Simulation summary

r²SCAN+rVV10 predicts that Y6MnTe2 (space group P-62m) has a volume per atom of 27.5 Å^3/atom. r²SCAN+rVV10 gives La5IrSb2 (space group Pnma) a volume per atom of 31.0 Å^3/atom. r²SCAN+U+rVV10 gives KAgCo2Cl6 (space group C2/c) a volume per atom of 24.9 Å^3/atom. r²SCAN+rVV10 predicts that C₆H₁₈Cl₄CoN₂ (space group P1̄) has a volume per atom of 10.6 Å^3/atom. Experimentally, C6H18Cl4CoN2 (P-1) has a volume of 11.26 Å³/atom (183 K, diffraction). r²SCAN+rVV10 predicts that Ba₂AlSiP (space group P2₁/m) has a volume per atom of 32.1 Å^3/atom. r2SCAN gives Th₂Ru₂Pb (space group Cmmm) a volume per atom of 24.0 Å^3/atom. r2SCAN predicts that Zr₃Zn₃O (space group Fd3̄m) has a volume per atom of 15.7 Å^3/atom. r2SCAN gives LaCe3Pm2N6 (space group C2/m) a volume per atom of 16.7 Å^3/atom. r2SCAN predicts that CoSe2 (space group C2/m) has a volume per atom of 17.2 Å^3/atom. When CoSe2 (Pa-3) is measured, the volume is 16.76 Å³/atom (diffraction). r2SCAN predicts that La₁₂Co₆Ge (space group Im3̄) has a volume per atom of 27.3 Å^3/atom. r2SCAN gives Sc₂ZnB₂ (space group Cmmm) a volume per atom of 13.4 Å^3/atom. r²SCAN+rVV10 gives Ba₂AuS₃ (space group Immm) a volume per atom of 27.7 Å^3/atom. r2SCAN predicts that SrNi₃As₂ (space group C2/m) has a volume per atom of 16.6 Å^3/atom. r2SCAN predicts that ordered Zr₀.₅Ti₀.₅Si (space group Pmc2₁) has a volume per atom of 16.3 Å^3/atom. r²SCAN+rVV10 gives RbLi₂AcSb₂ (space group P3̄m1) a volume per atom of 31.6 Å^3/atom. r²SCAN+rVV10 predicts that Nb₂Te₆I (space group P2₁/c) has a volume per atom of 31.2 Å^3/atom.